Simulation summary

Compound  Space group  Case  Functional  Remark  Result  experiment
SBr  Aea2  -  r2SCAN+rVV10  doubtful: it relaxed to a cell whose proportions differ from the given one's by over 8%  atomic volume 28.5 Å³ per atom  volume 30.02 Å³/atom (diffraction)
RbMgH2F  P4/mmm  +0.75% uniaxial strain along [110]  r2SCAN meta-GGA  -  theoretical band gap 3.36 eV  -
CaAg5Si  P4/mmm  -  DFT (PBEsol)  -  incompressibility 80 GPa  -
beta-MoSi$_2$  -  under +5.4% shear between [1-100] and [0001]  AM05  -  theoretical band gap 0.00 eV  -
S$_2$SeY$_2$  Immm, No. 71  -  HSE06 hybrid DFT  -  lattice constant a 4.029 angstrom; cell length b 5.365 angstrom; unit-cell edge length c 12.78 angstrom; ρ 3.859 g/cc; average distance from each atom to its closest neighbor 2.746 angstrom; average distance between Se and its 4 nearest neighbours 2.871 angstrom  -
CuTe$_2$Y  I-42d, No. 122  -  DFT-LDA  -  hole effective mass (harmonic mean over directions) 1.680 m_0  -
AgAl$_8$Ti$_2$  P4/mmm, No. 123  -  EAM (force field)  without LO-TO splitting  highest-frequency Γ mode without LO–TO splitting 292 1/cm  -
AlBaCuSi$_2$  I-4m2, No. 119  -  DFT (PBEsol)  -  theoretical band gap 0.00 eV  -
LiIBr2  P63/mmc  +2% uniaxial strain along [1-100]  HSE06 hybrid DFT  -  theoretical band gap 1.78 eV  -
In3GaAsSb3  Pm  -  PET-OMat-S (machine-learned potential)  -  incompressibility 42 GPa  -
La3YS6  P3m1  -1.5% biaxial strain in the (11-20) plane, other dimensions held  rev-vdW-DF2  -  theoretical minimum direct band gap 2.139 eV  -
BaO$_6$Ta$_2$  Pbam, No. 55  -  DFT (PBEsol)  -  lowest zone-centre optic mode frequency (negative when imaginary) 51.45 1/cm; orientationally averaged electronic relative permittivity ε$_r$,∞ 4.955; mean long-wavelength refractive index 2.226  -
Pt$_2$Se$_6$Sn  P-3m1, No. 164  at 8 GPa  rVV10  -  DOS near E$_F$ (about ±0.2 eV) 0.281 states/eV per atom  -
orthorhombic N$_2$SiZn  -  under +5.4% shear between [001] and [100]  DFT (PBEsol)  without LO-TO splitting  highest-frequency Γ mode without LO–TO splitting 924 1/cm  -
ordered Mg$_{0.5}$Cd$_{0.25}$Zn$_{0.25}$O  P-4m2, No. 115  -  DFT (PBEsol)  -  G$_{Hill}$ 34.15 GPa; VRH-averaged elastic modulus E 93.75 GPa; elastic tensor component C$_{11}$ 189.8 GPa; elastic tensor component C$_{12}$ 68.93 GPa; elastic tensor component C$_{13}$ 111.7 GPa  -
Hf3SSe5  R3  -  M11-L  -  hole effective mass (harmonic mean over directions) 0.356 m_0  -